Compound, Space group, System, Functional, Remark, Result, measured
VFe, Pm3̄m, -1% biaxial strain parallel to (001), rSCAN, doubtful, magnetic moment per atom 0.4 μB/atom, "unstrained VFe (CuZn type, Pm-3m): saturation moment per atom 0.49 μB (0 K, ordered state)"
Os₃Ti₂Zr, P3̄m1, -, DFT-LDA, -, density of states N(E) averaged over approximately E_F ± 0.4 eV 0.247 states/eV per atom; mixing enthalpy with respect to Pm3̄m TiOs and Pm3̄m ZrOs 50.66 meV/atom, -
NdTeF, Cmme, -, PBEsol+U, -, highest spin magnetic moment among all atomic sites 2.942 μ_B, -
VNb2Pt, P42/mmc, -, MS1, -, magnetic moment per atom 0.2 μB/atom, -
ZnCdSe₂, P3m1, -, PET-OMAD-S (machine-learned potential), -, volume per atom 25 Å³ per atom, -
Al₄As₃Sb, Pmm2, +0.5% biaxial strain parallel to (001), DD-r²SCANH, -, calculated E_g^dir 1.655 eV, -
Ru₂VZr, P4/mmm, -, LDA (VWN), -, density of states N(E) averaged over approximately E_F ± 0.4 eV 1.324 states/eV per atom; spin polarization near the Fermi level 23.85 %; highest spin magnetic moment among all atomic sites 0.502 μ_B, -
Mg₂Ba₂Te₃Se, Pm, -, SevenNet-l3i5 (machine-learned potential), -, volume per atom 33 Å³ per atom, -
NbTaS₂, P3̄1m, -, HSE, -, formation energy per atom -1.0 eV per atom, -
CsKHgTe, F-43m, -, r²SCAN, -, formation energy per atom -0.9 eV per atom, -
Sr2H3Br, P-3m1, -, r²SCAN+D3(BJ), -, formation energy per atom -1.2 eV per atom, -
Nb₂LuLaO₈, Cm, -, r²SCAN+D3(BJ)-ATM, doubtful, electron effective mass m* 1.45 mₑ, -
Ti2NbSn, P4/mmm, -, RPA@r²SCAN, -, formation energy per atom -0.3 eV per atom, -
NbGaO₄, F4̄3m, +1.5% uniaxial strain parallel to [110], GGA-PBEsol, -, static dielectric constant κ 4, -
3R-NbSe₂, -, "uniaxial ε_[112̄0] = -1.5%, ε_⊥ = 0", optB88-vdW, -, calculated energy band gap 0.0 eV, "unstrained NbSe2 (P63/mmc): band gap 0 eV (a metal, no gap)"
LaKS₂, R3̄m, +3% uniaxial strain parallel to [11̄00], GGA-PBEsol, -, static dielectric constant κ 13, -